First-principles data

We ran LDA on MgPb2SSe2 [Imm2] (uniaxial strain ∥ [100]: +1.5%) and found that its computed energy band gap is 0.41 eV. When InGa3P4 [P3m1] is calculated with PBEsol, the computed energy band gap is 0.83 eV. When Ga2Ir [Fm-3m] is calculated with HSE06, the computed energy band gap is 0.00 eV. When beryllium telluride (BeTe) [P42/mnm] is calculated with LDA, the computed energy band gap is 1.69 eV. Experiment gives BeTe (zinc blende, F-43m) a band gap of 2.8 eV (300 K, indirect, optical reflection). We ran PBEsol on ZrSi2C3 [Imm2] and found that its computed energy band gap is 0.29 eV. When CsMgInBr2Cl4 [C2] is calculated with PBEsol, the computed energy band gap is 3.38 eV. When KClF2 [R-3m] is calculated with HSE06, the computed energy band gap is 5.15 eV. We ran HSE06 on Mg2TiO4 [C2/m] and found that its computed energy band gap is 4.41 eV. When RuLaNaH6 [F-43m] is calculated with PBEsol+DMFT, the computed energy band gap is 2.41 eV. We ran GFN1-xTB (tight binding) on wurtzite boron monophosphide (uniaxial strain ∥ [0001]: -0.8%) and found that its computed energy band gap is 2.59 eV. In the lab, unstrained BP (F-43m) shows a band gap of 2.1 eV (indirect). When HfSiC2 [P3m1] (uniaxial strain ∥ [0001]: -0.5%) is calculated with OFR2, the computed energy band gap is 1.32 eV. When PdNa2S2 [Cmc21] is calculated with HSE06, the computed energy band gap is 2.05 eV. When tantalum digermanide (TaGe2) [P6222] (under +0.75% shear between [0001] and [1-100]) is calculated with HSEsol, the computed energy band gap is 0.00 eV. As measured, unstrained TaGe2 (C40, P6222) has a band gap of 0 eV (a metal, no gap). When InZnPtBa [R3m] (uniaxial strain ∥ [0001]: +0.75%) is calculated with HSE12s+SOC, the computed energy band gap is 0.00 eV. We ran PBEsol on HfTiIr2Zn2Ga2 [P-4m2] and found that its computed energy band gap is 0.00 eV. We ran r2SCAN on ordered In0.25Ga0.25Al0.5P0.75As0.25 [Cm] and found that its computed energy band gap is 1.76 eV. We ran HISS+SOC on Ni2LaAs2 [Fmmm] and found that its computed energy band gap is 0.00 eV. When Rb3Cl2Br [P-3m1] is calculated with HSE06, the computed energy band gap is 5.62 eV. When ZrHfN [Cmmm] is calculated with HISS, the computed energy band gap is 0.00 eV. We ran HSE06 on ordered PbS0.2Te0.8 [C2/m] and found that its computed energy band gap is 1.09 eV. When 3C-carborundum [F-43m] is calculated with PBE0-1/3, the computed energy band gap is 3.52 eV. Experimentally, it has a band gap of 2.2 eV (3C, bulk). We ran r2SCAN on InSc5N6 [Pmmm] and found that its computed energy band gap is 0.84 eV. When BaSrPt2Ga2Sn4 [Amm2] is calculated with HSE06, the computed energy band gap is 0.00 eV. When TaAu3S4 [P-43m] is calculated with evGW0@PBEsol, the computed energy band gap is 1.09 eV. When Pb2S3 [R-3m] is calculated with HSE06, the computed energy band gap is 0.00 eV. When orthorhombic CaTiO3 [Pnma] is calculated with HSE06, the computed energy band gap is 3.95 eV. As measured, it has a band gap of 3.2 eV (powder, 295 K, UV-vis absorption). We ran HSE06 on ordered In0.5Al0.25Ga0.25Te0.75Se0.25 [Cm] and found that its computed energy band gap is 0.83 eV. We ran HSE06 on B11 AgTi (under uniaxial strain of +2.4% in the [110] direction, other dimensions fixed) and found that its computed energy band gap is 0.00 eV. We ran HSE06 on AlB2N3 [I-4m2] (at 4.5 GPa) and found that its computed energy band gap is 4.58 eV. We ran r2SCAN on MgGeP2 [I-42d] (+1.5% shear strain between [100] and [001]) and found that its computed energy band gap is 1.72 eV. As measured, unstrained MgGeP2 (sphalerite, F-43m) has a band gap of 2.0 eV. When In4GeSb2Te [I-42m] is calculated with HSE06, the computed energy band gap is 0.32 eV. When LiRh2Ge [Fm-3m] (on the lattice of LiCu2Ge) is calculated with r2SCAN-L, the computed energy band gap is 0.00 eV.